KClO₂ (space group Cmcm) by diffusion Monte Carlo on cohesion (with LDA's fixed nodes, against r2SCAN) → DMC correction to E_coh -0.15 eV/atom
CaZnOS (space group P6₃mc) by r2SCAN → K_0 78 GPa
Cs₃Mg₂H₇ (space group I4/mmm) by r2SCAN → volume 18 Å³/atom
Mn₄Al₁₁ (space group P1̄) by PBEsol → D_calc 4.18 g/cm³, formation energy ΔE_cp relative to the most competing phases -31 meV per atom, DOS at E_F 0.18 per eV per atom
Mn₂Pt₅Ga (space group Cmmm), (1 1 1) surface by r2SCAN → γ_surf 1.9 J m-2
CaCrF₆ (space group R3̄) by r2SCAN+U (remark: the magnetic order is undecided) → largest site-resolved magnetic moment 1.64 Bohr magnetons, saturation magnetization 0.204 T, energy advantage of parallel spin alignment over the best alternative arrangement 0.0 meV per magnetic atom
Cu2CoTeO6 (space group I212121) by r2SCAN+U → shear modulus 63 GPa, modulus of elasticity in tension 167 GPa
B2 NiAl, (2 2 1) surface, non-spin-polarized by r2SCAN → work function 4.6 eV; vs measured: NiAl (CsCl structure (B2), Pm-3m): work function = 4.81 eV ((110) face, photoemission low-energy cutoff)
Sb4S5Cl2 (space group Pnma) by r2SCAN+rVV10 → volume 26 Å³/atom; vs measured: volume = 25.54 Å³/atom (diffraction)
MgCd2Te3 (space group Cc) by HSE06 → theoretical band gap 2.1 eV
Ti2Si2O7 (space group C2/m), (20-1) surface by r2SCAN → γ_surf 1.1 J m-2
YIn₂Pb (space group P4/mmm) by revTPSS → theoretical band gap 0.0 eV
CsCl-type VFe by r2SCAN → E_form -0.1 eV/atom
Ca3Ag2Zn2P4 (space group P-3m1) by r2SCAN → shear modulus 41 GPa, modulus of elasticity in tension 103 GPa
MgFePt₆ (space group P4/mmm), u: 5.6, double counting: fixed, bands: pbesol, kelvin: 600 by PBEsol+DMFT at 600 K with U = 5.6 eV and a fixed double counting → smaller of the magnetic-ion shares of the valence and conduction band edge states in DMFT, taken as 0 when no gap exists or a wide band sets it 0.00 %
TiIn (space group P4/mmm) by r2SCAN → largest site-resolved magnetic moment 1.07 Bohr magnetons, saturation magnetization 0.00 T, unsigned degree of spin polarisation at E_F 0.00 %, energy advantage of parallel spin alignment over the best alternative arrangement -17 meV per magnetic atom
Hf₅Te₄ (space group I4/m), (2 1 0) surface by r2SCAN+rVV10 → work function 3.5 eV
YPd2O4 (space group I41/a) by r2SCAN → E_form -1.8 eV/atom
BaZn₄GeAs₂ (space group P4/mmm) by r2SCAN → D_calc 6.13 g/cm³, cohesion energy 2.66 eV/atom, DOS at E_F 0.107 per eV per atom
Ba₂NbVO₆ (space group I4/mmm), (1 1 2) surface by r2SCAN → γ_surf 1.2 J m-2
SrPd₂Ge₂ (space group I4/mmm), (1 0 2) surface by r2SCAN → work function 3.3 eV
YTh2Si2 (space group P4/mbm), (301) surface by r2SCAN → γ_surf 1.4 J m-2
β-Sn (space group I4₁/amd) by r2SCAN → K_0 54 GPa; vs measured: bulk modulus = 57 GPa (β (body-centered tetragonal))
MgO (space group Pm3̄m), (1 0 0) surface by r2SCAN → work function 1.9 eV; vs measured: MgO (Fm-3m): work function = 4.7 eV